Computed values

- Ba2MgSi2O7 (space group C2/c), (130) surface: r²SCAN+rVV10 surface energy per unit area 1.04 J/m^2
- Mn6Fe2Co (space group Amm2), (001) surface: r2SCAN surface energy per unit area 1.98 J/m^2
- Ag2 Cu2 O3 (space group No. 141), (213) surface plane: r2SCAN (remark: may be polar) surface energy per unit area 0.99 J/m^2
- Heusler Pd2HfIn: r2SCAN E_f -0.74 eV/atom
- Zn2SiSe4 (space group I-42m): r²SCAN+rVV10 net magnetization 0.00 μB per atom
- La2MgIn8 (space group P4/mmm): Meep, on r²SCAN contrast for dense lines and spaces on the mask 93.5 %, mask-induced best-focus difference between two pitches 18.0 nm
- CuAgZn2 (space group Fm-3m): r2SCAN 300 K resistivity of 8-nm-wide square nanowires calculated with the r²SCAN functional 16.1 μΩ-cm
- Pt1 Sc1 Sn1 (space group No. 190): r2SCAN E_f -1.08 eV/atom
- Hg1 Mg2 Te3 (space group No. 9): r²SCAN+rVV10 compression modulus 40 GPa
- ikunolite (Bi4S3) (space group No. 166): rev-vdW-DF2 net magnetization 0.00 μB per atom
- Ac1 Rh2 Sn2 (space group No. 129), (001) surface plane: r2SCAN surface energy per unit area 1.27 J/m^2
- KGdTe2 (space group R-3m): r2SCAN volume 36.3 Å³ per atom; vs expt.: volume 35.66 Å³/atom (diffraction)
- CsCuMgS2 (space group Cmme): r2SCAN shear modulus 13 GPa, modulus of elasticity 33 GPa
- ceria (CeO2): r2SCAN a-axis lattice thermal conductivity at 300 K (r2SCAN, phonon BTE) 13.94 W m-1 K-1, b-axis lattice thermal conductivity at 300 K from the Boltzmann transport equation with r2SCAN 13.94 W m-1 K-1, lattice thermal conductivity κL in the c direction at 300 K from the phonon BTE with the r2SCAN functional 13.94 W m-1 K-1, mean free path above which phonons carry half of the heat at 300 K (Boltzmann transport, r²SCAN) 9.2 nm, direction-averaged phonon thermal conductivity of the isotopically pure crystal at 300 K from the Boltzmann transport equation with r2SCAN 13.96 W m-1 K-1, fractional four-phonon contribution to the inverse lifetime of heat-carrying phonons at 300 K from Boltzmann transport theory at the r2SCAN level 4.7 %; vs expt.: thermal conductivity 14.1 W/(m K) (polycrystal, 95% dense, 295 K), thermal conductivity 12 W/(m K) (300 K, technical insulator ceramic, not fully dense)
- Ag1 Ga1 Li1 (space group No. 187): r2SCAN E_f -0.21 eV/atom
- KInTe2 (space group I4/mcm): HSE06 BTE-calculated a-axis lattice thermal conductivity κL at T = 300 K at the HSE06 level 0.56 W m-1 K-1, lattice thermal conductivity along the b axis at 300 K from the Boltzmann transport equation with HSE06 0.56 W m-1 K-1, lattice thermal conductivity along the c axis at 300 K (BTE, HSE06) 2.31 W m-1 K-1, phonon MFP at 50% of cumulative κL at 300 K from the HSE06 Boltzmann transport equation 12.2 nm, direction-averaged LTC in the isotopically pure limit at 300 K (phonon BTE at the HSE06 level) 1.15 W m-1 K-1, four-phonon scattering rate normalized to the total rate for heat-carrying phonons at 300 K (BTE at the HSE06 level) 18.6 %